With r2SCAN+U, we obtain for hureaulite-type Co5(HPO4)2(PO4)2·4H2O an atomic volume of 9.1 A^3/atom.
Calculations on BaBS3 in #1 with r2SCAN+rVV10 yield an atomic volume of 25.1 A^3/atom.
With r²SCAN, we obtain for Ti2CoIr2AgAl2 in #115 an atomic volume of 14.4 A^3/atom.
Calculations on La3InGa2 in P4/mmm with r²SCAN yield an atomic volume of 28.2 A^3/atom.
Calculations on PrSi in #62 with r²SCAN yield an atomic volume of 24.8 A^3/atom.
With r²SCAN, we obtain for Sc3Rh4Si4 in #71 an atomic volume of 15.5 A^3/atom.
With r²SCAN, we obtain for YHO in #166 an atomic volume of 12.6 A^3/atom.
Calculations on FrPbAs in #160 with r2SCAN+rVV10 yield an atomic volume of 38.1 A^3/atom.
Calculations on Zr3Nb2Ge3 in #193 with r²SCAN yield an atomic volume of 18.6 A^3/atom.
Calculations on Ni3Zn3Ge in #166 with r²SCAN yield an atomic volume of 13.0 A^3/atom.
With r2SCAN+rVV10, we obtain for BiAuF8 in #11 an atomic volume of 14.0 A^3/atom.
Calculations on C26H18I2N2Pd in #2 with r2SCAN+rVV10 yield an atomic volume of 11.3 A^3/atom.
Calculations on Cr4Mn2Ga3C3 in #15 with r²SCAN yield an atomic volume of 11.5 A^3/atom.
Calculations on Cs2S2O3·H2O in #12 with r²SCAN yield an atomic volume of 18.4 A^3/atom.
With r2SCAN+rVV10, we obtain for C16H6S6 in #15 an atomic volume of 12.4 A^3/atom. When it is measured, the volume is 12.73 Å³/atom (160 K, diffraction).
With r2SCAN+rVV10, we obtain for TlBiGeS4 in #14 an atomic volume of 25.5 A^3/atom.